Calculated properties

[PBE] IrTe₂ (#12), (001) surface plane, 9.0 Å film: WF = 4.46 eV [expt.: IrTe2 (P-3m1): work function 5.3 eV (single crystal, (001) face, 298 K, photoemission secondary-electron edge)]